K2S4Zn3 (space group Ibam) / r2SCAN meta-GGA / volume: 23 Å³ per atom
BaCu3Mg2 (space group Cmmm) / r2SCAN meta-GGA / volume: 21 Å³ per atom
AlCaSi (space group P63/mmc), NSP calculation / r2SCAN meta-GGA / volume: 22 Å³ per atom
BiSn7F32 (space group P4/mmm) / optB86b-vdW / volume: 14 Å³ per atom
MnP-type tungsten monophosphide / r2SCAN meta-GGA / volume: 15 Å³ per atom [observed: volume = 14.39 Å³/atom (diffraction)]
Ag3CsMgTe3 (space group Pmm2) / r2SCAN+rVV10 / volume: 30 Å³ per atom
MgNaO4V (space group Cmcm) / r2SCAN meta-GGA / volume: 12 Å³ per atom
Ba2Ir3PtSn4 (space group P4mm) / DFT (PBE) / volume: 24 Å³ per atom
Cd3Cl16HgLi8 (space group Pm) / r2SCAN+rVV10 / volume: 21 Å³ per atom
AgCl6Cs2Tl (space group Fm-3m) / r2SCAN+rVV10 / volume: 29 Å³ per atom
CaPd6Y (space group P63/mmc) / r2SCAN meta-GGA / volume: 17 Å³ per atom
AlMgO4Sc (space group P2/m) / r2SCAN meta-GGA / volume: 11 Å³ per atom
HLaSe (space group P63/mmc) / r2SCAN meta-GGA / volume: 20 Å³ per atom
half-Heusler titanium cobalt antimonide / r2SCAN+rVV10 / volume: 17 Å³ per atom
CaTiBr6 (space group C2) / rev-vdW-DF2 / volume: 31 Å³ per atom
AuSe (space group C2/m) / r2SCAN+D4 / volume: 27 Å³ per atom [observed: volume = 23.11 Å³/atom (diffraction)]
BaPt2 (space group P6/mmm) / r2SCAN+rVV10 / volume: 25 Å³ per atom
LiNaPtSb (space group F-43m) / r2SCAN+rVV10 / volume: 17 Å³ per atom
rock salt mercury oxide / DFT (PBE) / volume: 15 Å³ per atom [observed: HgO (Imm2): volume = 16.13 Å³/atom (diffraction)]
Hg2SO4 (space group P2/c) / HSE06+D3 / volume: 17 Å³ per atom [observed: volume = 16.61 Å³/atom (diffraction)]
Zr2Pt2GaAs (space group I-42d) / r2SCAN meta-GGA / volume: 20 Å³ per atom
OsSiSr (space group P4/nmm) / DFT (PBE) / volume: 25 Å³ per atom
LaYF6 (space group P-6) / r2SCAN meta-GGA / volume: 15 Å³ per atom
NaNdO6Ti2 (space group Pmn21) / r2SCAN meta-GGA / volume: 11 Å³ per atom
CaNd4S5F4 (space group P4/nmm) / r2SCAN meta-GGA / volume: 19 Å³ per atom
CuSiBSe4 (space group I-4) / r2SCAN meta-GGA / volume: 20 Å³ per atom
AgGePt4 (space group P-1) / r2SCAN+rVV10 / volume: 15 Å³ per atom
AlCuI4 (space group I-4) / r2SCAN+rVV10 / volume: 35 Å³ per atom
B2F2H10Sr3 (space group C2/m) / r2SCANh / volume: 11 Å³ per atom
BaCaO4Si (space group Pnma) / r2SCAN meta-GGA / volume: 15 Å³ per atom [observed: BaCaO4Si (P63mc): volume = 13.17 Å³/atom (diffraction)]
ThMg (space group Pm-3m) / r2SCAN meta-GGA / volume: 29 Å³ per atom
CaSn3 (space group Pm-3m) / DFT (PBE) / volume: 27 Å³ per atom [observed: volume = 26.49 Å³/atom (diffraction)]